DFT results

At the GGA-PBEsol level, the (11-20) surface of delafossite CuYO2 (R-3m) (3.5 Å film) shows an IP of 4.8 eV.
According to PW91, a sheet of InTe (P63/mmc) (1 layer) has an IP of 5.5 eV.
According to rVV10, a 2D sheet of orthorhombic GeS (1 monolayer) has an IP of 5.1 eV. Measurements on GeS (orthorhombic layered, Pnma) find an ionisation energy of 5.74 eV (XPS).
According to GGA-PBE, a 2D sheet of PdPtSe₂S₂ has an IP of 5.3 eV.
At the LDA level, a (110) slab of zincblende SnGe (H-terminated 4.3 Å slab) shows an IP of 5.0 eV.
According to GGA-PBE, a (110) slab of CsCl-type CsH (No. 221) (film thickness 5.4 Å) has an IP of 2.8 eV.
According to r²SCAN, a (001) slab of rutile (TiO₂) (film thickness 7.4 Å) has an IP of 5.9 eV. Experimentally, the (001) surface of TiO2 (P42/mnm) has an ionisation energy of 7.36 eV (single crystal, (001) face, photoelectron spectroscopy).
At the PBE0 level, a (0001) slab of 4H-Ge (No. 194) (H-terminated 19.7 Å slab) shows an IP of 4.9 eV.
According to LAK, the (010) surface of MgCdZn2Te4 (Cm) (11.0 Å film) has an IP of 5.5 eV.
According to LDA, a 2D sheet of BiSb₃Se₃Te₃ (No. 8) (1 monolayer) has an IP of 5.4 eV.
According to LDA, the (001) surface of diamond cubic Si (Fd-3m) (12.3 Å film, hydrogen-capped) has an IP of 5.1 eV.
According to GGA-PBE, a (112̄0) slab of Pb₃S₂Se (No. 164) (film thickness 8.4 Å) has an IP of 4.6 eV.
At the LDA level, a 2D sheet of Ga₂TeSe (No. 186) (3 ML) (remark: doubtful) shows an IP of 4.7 eV.
At the LDA level, a 2D sheet of In₂Te₅ (indium telluride) (No. 36) (2 ML) shows an IP of 5.1 eV.
According to LAK, a (112̄0) slab of BiSb (bismuth antimonide) (No. 160) (film thickness 11.1 Å) has an IP of 4.4 eV.
At the HSE06@PBE level, a 2D sheet of InAlGaSe₂S (remark: doubtful) shows an IP of 6.3 eV.